First-principles data

| compound | space group | case | theory | remark | result | measured |
|---|---|---|---|---|---|---|
| Pt4Ti4SiGe3 | P-43m | - | mBEEF | - | energy of mixing ΔE_mix (reference states: TiPtGe and TiPtSi, both in space group F-43m) -0.151 meV/atom | - |
| Mn2CoPt9 | P-3m1 | - | DFT (PBEsol) | not the ground state | magnetization M 0.9 μB/atom | - |
| calcium carbide | P4_2/mnm | - | vdW-DF3-opt1 | without LO-TO splitting | highest phonon wavenumber at q = 0 (without LO–TO splitting) 1918 cm^-1 | CaC2 (I4/mmm): highest zone-centre phonon 1858 cm⁻¹ (Raman) |
| ZrMoZn4 | F-43m | - | revTPSS | - | E_f -0.2 eV/atom | - |
| TiBaP2S8 | P-3 | +1.5% (0001) biaxial strain | DFT (r2SCAN) | doubtful | static dielectric constant 27 | - |
| Ag6InSn | P-6m2 | - | MACE-MPA-0 (machine-learned potential) | without LO-TO splitting | highest phonon wavenumber at q = 0 (without LO–TO splitting) 134 cm^-1 | - |
| magnesium gallium selenide | I-4 | - | DFT-LDA | - | atomic volume 24 Å³ per atom | - |
| Si2CSn | Fmm2 | +1.5% (010) biaxial strain | HISS | - | atomic volume 19 Å³ per atom | - |
| Sr2Hf3O8 | C2/m | - | GW (G0W0@HSE06) | - | theoretical smallest direct gap 6.815 eV | - |
| TlAgSe2 | R-3m | +2.4% (11-20) biaxial strain | hybrid DFT (HSE06) | doubtful: the cells may differ in a second way, such as a distortion that only some of them made, so their differences needn't come from the stated change | min. optical phonon freq. at Γ (imag. as negative) 16.02 cm^-1 | - |
| Sn4HgSeTe4 | I4mm | - | MN15-L | - | DOS within ~0.2 eV of EF 0.281 states/eV per atom | - |
| Ga2InSbAs4 | Pmm2 | constrained to the InGa2AlAs4 lattice | DFT (PBEsol) | - | min. optical phonon freq. at Γ (imag. as negative) -53.13 cm^-1 | - |